DFT results

crystal & symmetry & case & theory & remark & volume [Å³/atom] & measured \\
\hline
Cd$_3$PbSeTe$_3$ & Pmm2 & under biaxial strain of +1% in the (001) plane & DFT (PBEsol) & - & 35.6 & - \\
BaBiK & F$\bar{4}$3m & - & SOGGA & - & 46.7 & - \\
Fe$_4$NiPd$_3$ & I4/mmm & under biaxial strain of -0.8% in the (001) plane & SevenNet-l3i5 (machine-learned potential) & - & 13.3 & - \\
AlHf$_2$NbO$_8$ & I$\bar{4}$m2 & - & MACE-MPA-0+D3(BJ) (machine-learned potential) & - & 12.3 & - \\
Co$_3$Ga & Cmcm & FM & HISS & doubtful & 12.4 & - \\
Hf$_3$Se$_8$Ta & R$\bar{3}$m & - & rev-vdW-DF2 & - & 24.6 & - \\
Ag$_4$In$_4$S$_3$Se$_5$ & P1 & under biaxial strain of +2% in the (001) plane & DFT (r2SCAN) & - & 27.2 & - \\
C$_2$N$_2$Se & Cmce & 2 GPa & r2SCAN+D3(BJ) & - & 17.8 & C2N2Se (Pbca) at ambient pressure: volume 20.38 Å³/atom (diffraction) \\
sodium gallate & R$\bar{3}$m & - & MACE-MPA-0 (machine-learned potential) & - & 12.7 & NaGaO2 (Pna21): volume 13.12 Å³/atom (diffraction) \\
O$_3$Ti & Cmcm & - & rev-vdW-DF2 & - & 10.4 & - \\
NiTa$_3$ & Pm$\bar{3}$n & - & OFR2 & - & 16.1 & - \\
Ca4MgZn3Ge4 & Imm2 & - & SevenNet-0 (machine-learned potential) & - & 22.0 & - \\